Simulation summary

PBEsol run on YTaN2O (Ima2) finished: lowest q = 0 optical phonon frequency ν_opt (minus sign if imaginary) = 80.91 cm-1, mean clamped-ion dielectric constant = 10.12, n∞ (orientational average) = 3.182
PBEsol run on CaTiO3 (calcium titanate) (R-3), using the CaZrO3 cell parameters finished: lowest q = 0 optical phonon frequency ν_opt (minus sign if imaginary) = 155.8 cm-1, mean clamped-ion dielectric constant = 4.648, n∞ (orientational average) = 2.156, optical birefringence (extraordinary minus ordinary) = -0.298 [experiment: unstrained CaTiO3 (perovskite, Pnma): electronic permittivity 6.3, refractive index 2.3; unstrained CaTiO3 (perovskite, orthorhombic, Pnma): size of the birefringence 0.002 (single crystal, at 589 nm)]
revM11 run on α-beryllium oxide, under uniaxial strain of +3.6% in the [1-100] direction, other dimensions fixed finished: calculated band gap = 15.24 eV [experiment: unstrained BeO (P63mc): band gap 10.59 eV (ground-state structure, not zinc-blende)]
PBEsol run on Ba3WO6 (tribarium tungstate) (R-3) finished: static εr = 17.2
PET-OMat-S (machine-learned potential) run on β-gallium nitride finished: orientation-averaged phonon thermal conductivity at 300 K = 185.9 W/(m K), κl,avg (300 K, no isotope scattering) = 265.3 W/(m K) [experiment: GaN (phase not stated): thermal conductivity 2.1 W/(cm K) (298 K, high-quality single crystal)]
optB88-vdW run on Pt5Pd (P2/m) finished: density of states within about 0.4 eV of the Fermi energy = 1.501 states/eV per atom
LDA run on GaSn3C3N (Pm) (remark: doubtful: it includes the strain energy of another functional's geometry) finished: formation enthalpy = 0.47 eV/atom
r2SCAN run on InSbO3 (R3m) finished: unit-cell parameter a = 5.961 Å, cell length c = 7.695 Å, mass density = 5.987 g/cc, average nearest-neighbour interatomic distance = 2.016 Å, minimum first-shell distance around Sb = 1.997 Å, maximum first-shell Sb–neighbour separation r_max = 1.997 Å
HSE06 run on Y4Zr4Pb3Sb (I4mm) finished: density of states within about 0.4 eV of the Fermi energy = 0.561 states/eV per atom
PET-MAD-S 1.6 (machine-learned potential) run on HgSe (mercury selenide) (Pmmn) finished: V/N = 31.9 Å3/atom [experiment: HgSe (F-43m): volume 28.15 Å³/atom (diffraction)]
GFN1-xTB (tight binding) run on InGa5P6 (P31m) finished: V/N = 22.9 Å3/atom
LDA run on HfZr2 (I4/mmm) finished: density of states within about 0.2 eV of the Fermi energy = 1.533 states/eV per atom, Fermi-surface average of vF = 3.781 10⁵ m/s
HISS run on MnFe2Co3 (P4/mmm), (110) plane strained biaxially by +2.4% finished: density of states within about 0.2 eV of the Fermi energy = 0.244 states/eV per atom, spin polarization near EF = -24.65 %, largest local spin magnetic moment μ_spin = 3.959 μ_B, elastic strain energy = 11.65 meV/atom, average in-plane stress (σxx + σyy)/2 (tensile > 0) = 6.296 GPa
HSE06 run on Sc2InAl3N6 (P-3m1) (remark: without LO-TO splitting) finished: highest optical phonon frequency at Γ = 776 cm-1
PBEsol run on W3N (P6_322) finished: formation enthalpy = -0.14 eV/atom
PBEsol run on Li2O (lithium oxide) (Fm-3m), (110) plane strained biaxially by -1.5% finished: mass density = 2.107 g/cc, average nearest-neighbour interatomic distance = 1.957 Å, minimum first-shell distance around O = 1.957 Å, maximum first-shell O–neighbour separation r_max = 1.984 Å, relative change in the (110) interplanar spacing = 0.684 % [experiment: unstrained Li2O (Fm-3m): density 2013 kg/m³ (298 K)]
HSE06 run on Mo6PtAg (Pm-3) finished: calculated band gap = 0.00 eV
PBEsol run on BaScB2O6 (R-3) (remark: without LO-TO splitting) finished: highest optical phonon frequency at Γ = 1264 cm-1
r2SCAN run on BaPtZn (P63/mmc), -1% uniaxial strain along [11-20] (remark: without LO-TO splitting) finished: highest optical phonon frequency at Γ = 176 cm-1
PET-MAD-S 1.6 (machine-learned potential) run on InGa5AlP7 (R3m) finished: second-order elastic constant C44 = 39.19 GPa, Poisson's ratio νH in the Hill approximation = 0.253, empirically estimated Vickers hardness = 6.775 GPa, longitudinal wave velocity of the polycrystalline aggregate = 5.834 km s⁻¹, transverse sound velocity vt of the polycrystalline aggregate = 3.353 km s⁻¹, elastic-constant Debye temperature TD = 401.8 K
PBEsol run on A15 V3Al, +1.5% [110] uniaxial strain finished: density of states within about 0.2 eV of the Fermi energy = 1.585 states/eV per atom, largest local spin magnetic moment μ_spin = 0.000 μ_B, elastic strain energy = -4.479 meV/atom, axial stress under uniaxial loading (tensile positive) = 0.412 GPa
HSE06 run on ordered MgS0.25Se0.5Te0.25 (C2/m) finished: calculated band gap = 1.79 eV
PET-OMAD-S+D3(BJ) (machine-learned potential) run on γ-GaSe (R3m) finished: V/N = 22.9 Å3/atom [experiment: GaSe (P63/mmc): volume 24.24 Å³/atom (diffraction)]
HSE06 run on ordered ZnSiPSb0.5As0.5 (P1) (remark: doubtful: it includes the strain energy of another functional's geometry) finished: excess enthalpy over a mechanical mixture of Cc ZnSiPAs and Cc ZnSiPSb = 12.77 meV/atom